Within PBEsol, Al₃Pt₂ (P3̄m1, no. 164) is found to have a lattice parameter a of 4.203 Å, a c-axis lattice parameter of 5.187 Å, a density ρ of 9.860 g/cm³ and an avg. NN distance rNN of 2.514 Å. Experiment gives it a = 4.207, c = 5.173 Å (Ni2Al3 type, powder XRD with LaB6 standard). Experiment gives Al3Pt2 (phase not stated) a density of 9.862 g/cm³ (phase stable below 1794 K, X-ray).